formula & space group & case & measured & functional & remark & result \\
\hline
MoPI & P-6m2 & - & - & rev-vdW-DF2 & - & cell volume per atom 24.4 Å3/atom \\
SnCdO₂ & No. 99 & at 3 GPa & - & vdW-DF-cx & doubtful: the average over energy may be far from the value at the Fermi level itself, and can even change the other way & DOS near EF (about ±0.4 eV) 0.307 states/eV per atom \\
BaAlGeH & No. 156 & - & volume = 21.32 Å³/atom (300 K, diffraction) & r2SCAN & - & cell volume per atom 21.7 Å3/atom \\
ZrVN₂ & No. 187 & - & - & PET-OMat-S (machine-learned potential) & - & VRH shear modulus G 113.0 GPa; polycrystalline Young's modulus (Hill) 294.8 GPa; elastic tensor component C11 426.2 GPa; elastic tensor component C12 142.9 GPa; elastic tensor component C13 156.2 GPa; elastic tensor component C33 514.1 GPa \\
PbSnS₂ & No. 123 & - & - & LDA & doubtful & elastic tensor component C44 22.42 GPa; Poisson's ratio (Voigt–Reuss–Hill average) 0.259; longitudinal sound velocity vl (polycrystalline) 4.106 km s⁻¹; S-wave velocity of the polycrystalline material 2.341 km s⁻¹; Debye temperature from elastic constants 269.2 K \\
Au₃In₄Sn₂ & No. 164 & P-3m1 order with 33% unlike pairs & - & r2SCAN & - & cell volume per atom 24.2 Å3/atom \\
Ge3C5 & P-43m & - & - & PET-OMAD-S (machine-learned potential) & - & cell volume per atom 10.1 Å3/atom \\
HgTe & No. 216 & at 4 GPa & HgTe (F-43m) at ambient pressure: volume = 33.70 Å³/atom (diffraction) & Stillinger-Weber (force field) & - & cell volume per atom 31.0 Å3/atom \\
ZnGe2SiO5 & P3m1 & - & - & r2SCAN+rVV10 & - & calculated band gap 0.00 eV \\
L12 Fe₃Ga & - & -2.4% uniaxial strain along [001] & - & PBE & - & lowest zone-centre optic mode frequency (negative when imaginary) 179.5 cm-1 \\
Mg3Zn3S5Se & P3m1 & - & - & GLLB-SC & - & hole eff. mass (directional harmonic avg.) 0.483 m0 \\
Pb₃STe₂ & No. 139 & +2.4% uniaxial strain along [001] & - & PET-MAD-S 1.6 (machine-learned potential) & - & total energy per atom referenced to zero strain 5.209 meV atom⁻¹; longitudinal stress in uniaxial tension (+) or compression (−) 2.026 GPa \\